Computed values

Task: estimate the r²SCAN+U result for RaFeOsO6 [P312].
Answer: formation energy -1.8 eV atom⁻¹

Task: estimate the r²SCAN shifted to the HSE06 gap result for Hf3N4 [C2/m].
Answer: index of refraction at 48° to the a-axis for a wavelength of 589 nm 2.96, RI at 589 nm (33° from the c axis) 3.11 and nb(589 nm) 3.23

Q: What does r²SCAN+rVV10 give for C5H5Cs [Pnma]?
A: The average electron effective mass is 1.30 m₀.

Q: What does r²SCAN+rVV10 give for KNpSnBr6 [P-31c]?
A: The nearest-neighbour Np–Br distance is 2.90 Å, the nearest-neighbour Sn–Br distance is 2.97 Å and the nearest-neighbour K–Br distance is 3.25 Å.

Task: estimate the r²SCAN result for Ba6PdAg [R-3].
Answer: elastic constant C11 21.2 GPa, elastic constant C12 7.3 GPa, elastic constant C13 7.0 GPa, elastic constant C33 24.4 GPa, elastic constant C44 5.1 GPa and elastic constant C14 -1.1 GPa

Task: estimate the r²SCAN result for Tl3B3S10 [P-1].
Answer: mean atomic volume 23 A^3/atom
Experimentally, it has a volume of 21.79 Å³/atom (diffraction).

Task: estimate the r²SCAN+rVV10 shifted to the HSE06 gap result for BaCuBSe3 [C2/m].
Answer: RI at 589 nm (13° from the c axis) 2.45, nb(589 nm) 2.88 and index of refraction at 14° to the a-axis for a wavelength of 589 nm 2.86

Task: estimate the r²SCAN result for Ca3Zn2Al4 [C2/m].
Answer: shear modulus 42.4 GPa, modulus of elasticity in tension 99.8 GPa, lateral contraction ratio ν 0.18, ρ 3.01 g cm⁻³, bulk modulus (K) 49.7 GPa and universal anisotropic index 0.38

Task: estimate the r²SCAN+rVV10 result for ordered In0.5Al0.5I2 [P21/m].
Answer: 5s orbital population per In atom (occupied states) 2.0, centroid of the occupied In 5s PDOS (E_VBM = 0) -2.60 eV, 5p orbital population per In atom (occupied states) 0.9, 3p orbital population per Al atom (occupied states) 1.7, 5p orbital population per I atom (occupied states) 5.2 and centroid of the occupied I 5p PDOS (E_VBM = 0) -1.94 eV

Q: What does r²SCAN+rVV10 shifted to the HSE06 gap give for AuAlSe2 [C2]?
A: The index of refraction at 18° to the a-axis for a wavelength of 589 nm is 2.64, the nb(589 nm) is 2.76 and the RI at 589 nm (16° from the c axis) is 3.08.

Q: What does r²SCAN give for Pt6Zn8Al [R-3]?
A: The reflectivity at 450 nm is 59 %, the reflectivity at 550 nm is 54 %, the reflectivity at 633 nm is 66 % and the reflectivity at 650 nm is 70 %.

Q: What does r²SCAN + SOC give for InGeSe3 [P-31m]?
A: The spin splitting ΔEVB is 0.00 meV, the linear-in-k valence-band spin-splitting parameter is 0.00 eV Å, the energy separation of the spin-split conduction bands is 0.00 meV and the conduction-band spin-splitting coefficient α is 0.00 eV Å.